Task: estimate the r2SCAN+rVV10 result for rhombohedral SnSb<sub>2</sub>Te<sub>4</sub> (No. 166).
Answer: atomic volume 32.7 Å^3/atom
When it is measured, the volume is 31.94 Å³/atom (diffraction).

Task: estimate the r2SCAN+rVV10 result for trigonal Cr<sub>2</sub>MoS<sub>2</sub>Se<sub>4</sub> (No. 156).
Answer: E<sub>f</sub> -0.63 eV atom⁻¹